Simulation summary

[LDA] Na₂MgZnAs₂ [P-4m2, No. 115]: excess enthalpy over a mechanical mixture of P4/nmm NaMgAs and P4/nmm NaZnAs = -8.668 meV/atom
[r²SCAN] D022 TiAl₃: ΔE_f = -0.44 eV/atom [measured: formation enthalpy -146.4 kJ/mol (DO22, 298 K)]
[GGA-PBEsol] Mo: mean atomic volume = 15.3 A^3/atom [measured: volume 15.57 Å³/atom (diffraction)]
[r²SCAN] D022 NbAl3 [I4/mmm], +2% uniaxial strain along [110]: mean atomic volume = 16.0 A^3/atom